DFT results

In experiments on AgInTe2 (I-42d), the band gap is 0.95 eV (photoconductivity). Calculations on AgInTe2 (P-4m2, No. 115) with G0W0 with spin-orbit coupling yield a calculated band gap of 0.48 eV.
With r2SCAN+rVV10, we obtain for Al3O3N (R-3m, No. 166) a cell volume per atom of 9.0 Å^3/atom.
Experiment gives USi3 (Pm-3m) a formation enthalpy of -31.2 kcal/mol, or -0.338 eV/atom (298 K). Calculations on USi3 (Pm-3m) with r2SCAN meta-GGA yield a formation enthalpy of -0.31 eV atom⁻¹.
Calculations on Li2CaTiO4 (I-42m, No. 121) with HSE06 hybrid DFT yield a calculated smallest direct band-gap energy Eg,dir of 6.24 eV.